Simulation summary

Crystal & Symmetry & Case & Theory & Result & measured \\
\hline
cubic Li$_3$Zn & Fm$\bar{3}$m & - & DFT-PBE & mass density 2.163 g/cm³; nearest-neighbor distance averaged over all atoms 2.780 Å; unit-cell edge length a 6.420 Å; mean bond length between the Zn site and its 8 nearest neighbours 2.780 Å & - \\
rhombohedral InB$_4$As$_5$ & R3m & - & rev-vdW-DF2 & mass density 5.280 g/cm³; nearest-neighbor distance averaged over all atoms 2.139 Å; unit-cell edge length a 3.344 Å; c-axis length 51.88 Å; average distance from the As site to its first coordination shell 2.065 Å & - \\
4H hexagonal Ag & - & initial symmetry P63/mmc & DFT-PBEsol & mass density 10.75 g/cm³; nearest-neighbor distance averaged over all atoms 2.863 Å; unit-cell edge length a 2.872 Å; c-axis length 9.335 Å; d$_{min}$(Ag–any atom) 2.863 Å & a = 2.886, c = 10 Å (diffraction); Ag (Fm-3m): density = 10.5 g/cm³ (pure) \\
SnO2 & P6222 & - & DFT-r2SCAN & mass density 3.650 g/cm³; nearest-neighbor distance averaged over all atoms 1.928 Å; unit-cell edge length a 5.999 Å; c-axis length 6.599 Å; mean bond length between the Sn site and its 4 nearest neighbours 1.928 Å & SnO2 (cassiterite, P42/mnm): density = 6.99 g/cm³ (pure material) \\
orthorhombic CHf$_2$O$_6$ & C222 & - & DFT-PBEsol & mass density 4.906 g/cm³; nearest-neighbor distance averaged over all atoms 1.624 Å; unit-cell edge length a 5.762 Å; cell length b 9.020 Å; c-axis length 6.056 Å; mean bond length between the C site and its 4 nearest neighbours 1.383 Å & - \\
tetragonal ordered In$_{0.5}$Al$_{0.5}$As & P4/mmm & - & DFT-PBEsol & mass density 5.895 g/cm³; nearest-neighbor distance averaged over all atoms 2.730 Å; unit-cell edge length a 3.879 Å; c-axis length 5.460 Å; mean bond length between the In site and its 6 nearest neighbours 2.739 Å & - \\
trigonal ordered AlTe$_{0.25}$Se$_{0.25}$S$_{0.5}$ & P3m1 & - & PBE+D3(BJ) & mass density 3.232 g/cm³; nearest-neighbor distance averaged over all atoms 2.438 Å; unit-cell edge length a 3.723 Å; c-axis length 16.20 Å; mean bond length between the Al site and its 4 nearest neighbours 2.472 Å & - \\
tetragonal CsCuTiN$_2$ & P$\bar{4}$m2 & - & DFT-PBEsol & mass density 5.253 g/cm³; nearest-neighbor distance averaged over all atoms 2.215 Å; unit-cell edge length a 3.584 Å; c-axis length 6.702 Å; mean bond length between the Cs site and its 10 nearest neighbours 3.312 Å & - \\
WC-type WN & - & - & DFT-PBE & mass density 15.83 g/cm³; nearest-neighbor distance averaged over all atoms 2.205 Å; unit-cell edge length a 2.869 Å; c-axis length 2.911 Å; mean bond length between the W site and its 6 nearest neighbours 2.205 Å & density = 15940 kg/m³ (hexagonal), a = 2.893, c = 2.826 Å (simple hexagonal, 298 K) \\
CdZnS2 & P-4m2 & - & DFT-PBEsol & mass density 4.592 g/cm³; nearest-neighbor distance averaged over all atoms 2.382 Å; unit-cell edge length a 3.932 Å; c-axis length 5.657 Å; d$_{min}$(Cd–any atom) 2.510 Å & - \\
tetragonal TiZr$_2$SiO$_8$ & I$\bar{4}$ & - & DFT-PBEsol & mass density 5.226 g/cm³; nearest-neighbor distance averaged over all atoms 1.819 Å; unit-cell edge length a 4.854 Å; c-axis length 10.42 Å; mean bond length between the Ti site and its 4 nearest neighbours 1.845 Å & - \\
FePtB & Cm & - & DFT-PBE & mass density 13.00 g/cm³; nearest-neighbor distance averaged over all atoms 2.067 Å; unit-cell edge length a 7.757 Å; cell length b 4.462 Å; c-axis length 7.753 Å; β (conventional cell) 94.49 ° & - \\
tetragonal Ba$_2$TiSnO$_6$ & P4/mmm & - & DFT-PBE & mass density 6.421 g/cm³; nearest-neighbor distance averaged over all atoms 2.197 Å; unit-cell edge length a 5.803 Å; c-axis length 4.126 Å; mean bond length between the Ba site and its 8 nearest neighbours 2.906 Å & - \\
δ′-NbN & P6$_3$/mmc & - & DFT-PBE & mass density 8.134 g/cm³; nearest-neighbor distance averaged over all atoms 2.239 Å; unit-cell edge length a 2.933 Å; c-axis length 5.858 Å; d$_{min}$(Nb–any atom) 2.239 Å & a = 2.968, c = 5.535 Å (δ (NbN II), hexagonal, X-ray powder diffraction); NbN (fcc, Fm-3m): density = 8.47 g/cm³ \\
B20 CoSi & P213 & +0.5% biaxial strain in the (001) plane & DFT-PBEsol & mass density 6.750 g/cm³; nearest-neighbor distance averaged over all atoms 2.309 Å; shortest bond length from Si to its first coordination sphere 2.309 Å; maximum first-shell Si–neighbour separation r$_{max}$ 2.736 Å; out-of-plane strain ε$_⊥$ for the (001) orientation -0.387 % & unstrained CoSi (cubic, P213): density = 6.65 g/cm³ \\
hexagonal Au$_2$BiSn & P$\bar{6}$m2 & - & DFT-PBEsol & mass density 12.52 g/cm³; nearest-neighbor distance averaged over all atoms 2.824 Å; unit-cell edge length a 4.464 Å; c-axis length 5.546 Å; mean bond length between the Bi site and its 6 nearest neighbours 2.939 Å & - \\
cubic SnHfO$_4$ & F$\bar{4}$3m & - & DFT-PBEsol & mass density 3.406 g/cm³; nearest-neighbor distance averaged over all atoms 1.923 Å; unit-cell edge length a 8.898 Å; mean bond length between the Sn site and its 4 nearest neighbours 1.931 Å & - \\
tetragonal AgTl & P4/mmm & - & DFT (LDA) & mass density 12.53 g/cm³; nearest-neighbor distance averaged over all atoms 3.012 Å; unit-cell edge length a 3.281 Å; c-axis length 3.843 Å; mean bond length between the Tl site and its 12 nearest neighbours 3.102 Å & - \\
trigonal Cu$_2$Au$_2$O$_5$ & P$\bar{3}$m1 & - & PBE+D3(BJ) & mass density 9.901 g/cm³; nearest-neighbor distance averaged over all atoms 2.148 Å; unit-cell edge length a 3.264 Å; c-axis length 10.93 Å; mean bond length between the Cu site and its 6 nearest neighbours 2.189 Å & - \\
hexagonal Pd$_2$AuAgZn$_2$ & P$\bar{6}$m2 & - & DFT-PBE & mass density 11.30 g/cm³; nearest-neighbor distance averaged over all atoms 2.635 Å; unit-cell edge length a 4.418 Å; c-axis length 5.637 Å; mean bond length between the Pd site and its 14 nearest neighbours 2.900 Å & - \\
GePdNi2Si4 & Pm & - & DFT-PBE & mass density 5.608 g/cm³; nearest-neighbor distance averaged over all atoms 2.351 Å; unit-cell edge length a 5.270 Å; cell length b 3.582 Å; c-axis length 6.563 Å; β (conventional cell) 102.3 ° & - \\
trigonal Ge$_7$C & P3m1 & - & DFT-PBEsol & mass density 5.388 g/cm³; nearest-neighbor distance averaged over all atoms 2.275 Å; unit-cell edge length a 3.828 Å; c-axis length 12.64 Å; mean bond length between the C site and its 4 nearest neighbours 2.205 Å & - \\
NbVSe4 & P-6m2 & - & PBE+D3(BJ) & mass density 6.282 g/cm³; nearest-neighbor distance averaged over all atoms 2.541 Å; unit-cell edge length a 3.365 Å; c-axis length 12.39 Å; mean bond length between the Se site and its 3 nearest neighbours 2.541 Å & - \\
simple cubic Bi & Pm-3m & - & DFT-r2SCAN & mass density 10.06 g/cm³; nearest-neighbor distance averaged over all atoms 3.255 Å; unit-cell edge length a 3.255 Å; mean bond length between the Bi site and its 6 nearest neighbours 3.255 Å & Bi (phase not stated): density = 9.8 g/cm³ (solid phase) \\
In2SbAs & P-4m2 & - & DFT-PBEsol & mass density 5.641 g/cm³; nearest-neighbor distance averaged over all atoms 2.702 Å; unit-cell edge length a 4.461 Å; c-axis length 6.305 Å; mean bond length between the Sb site and its 4 nearest neighbours 2.794 Å & - \\
tetragonal Ba$_2$SbTaO$_6$ & P4/mmm & - & DFT-PBE & mass density 7.224 g/cm³; nearest-neighbor distance averaged over all atoms 2.245 Å; unit-cell edge length a 4.235 Å; c-axis length 8.628 Å; mean bond length between the Sb site and its 6 nearest neighbours 2.198 Å & - \\
NbP & P-6m2 & - & DFT-PBE & mass density 6.426 g/cm³; nearest-neighbor distance averaged over all atoms 2.545 Å; unit-cell edge length a 3.328 Å; c-axis length 3.337 Å; d$_{min}$(Nb–any atom) 2.545 Å & NbP (tetragonal, I41md): density = 6.5 g/cm³ (298 K) \\
rhombohedral YIn$_2$GaO$_6$ & R3 & - & DFT-PBE & mass density 6.354 g/cm³; nearest-neighbor distance averaged over all atoms 2.084 Å; unit-cell edge length a 5.492 Å; c-axis length 14.53 Å; mean bond length between the Y site and its 6 nearest neighbours 2.294 Å & - \\
tetragonal Sr$_2$TiBiO$_6$ & P4/mmm & - & DFT-PBEsol & mass density 6.274 g/cm³; nearest-neighbor distance averaged over all atoms 2.149 Å; unit-cell edge length a 4.120 Å; c-axis length 8.234 Å; mean bond length between the Ti site and its 6 nearest neighbours 2.003 Å & - \\
orthorhombic AlOCl & Pmmn & - & rev-vdW-DF2 & mass density 2.909 g/cm³; nearest-neighbor distance averaged over all atoms 2.016 Å; unit-cell edge length a 3.160 Å; cell length b 3.635 Å; c-axis length 7.796 Å; mean bond length between the Al site and its 2 nearest neighbours 1.871 Å & density = 2.6 g/cm³ (powder, X-ray density, X-ray diffraction), a = 3.61, b = 3.62, c = 7.67 Å (diffraction, on the paper's own axes) \\
monoclinic Ta$_2$Nb$_4$C$_3$ & C2/m & ordered C2/m structure with 44% unlike-atom pairs & DFT-r2SCAN & mass density 10.13 g/cm³; nearest-neighbor distance averaged over all atoms 2.192 Å; unit-cell edge length a 11.31 Å; cell length b 3.128 Å; c-axis length 7.346 Å; β (conventional cell) 103.9 ° & - \\
Al3AsSb2 & Cm & - & DFT-r2SCAN & mass density 4.064 g/cm³; nearest-neighbor distance averaged over all atoms 2.551 Å; unit-cell edge length a 7.362 Å; cell length b 12.76 Å; c-axis length 7.368 Å; β (conventional cell) 109.4 ° & - \\